Calculated properties

Compound, Symmetry, Case, Theory, Remark, Theoretical widest gap near the Fermi level [eV], Theoretical gap between filled and empty levels [eV], expt.
La4Ti3O12, R-3, "S substituting for O (4-fold site), 1 in 24", DD-PBE0, -, 3.605, 3.605, "undoped La4Ti3O12 (R-3): band gap 3.9 eV (powder, diffuse reflectance)"
In2Al3N5, R3m, "Er substituting for In (site 2 of 2), 1 in 6", hybrid DFT (HSE06), doubtful, 2.256, 2.256, -
GeSi3, P-4m2, "P substituting for Ge (site 1 of 2), 1 in 12", hybrid DFT (HSE06), -, 0.840, 0.000, -
tetragonal AgFeI4, #82, "substitutional Se on the I site (Se_I), x_Se = 12.5%", r2SCANh, not the ground state; doubtful, 0.432, 0.000, -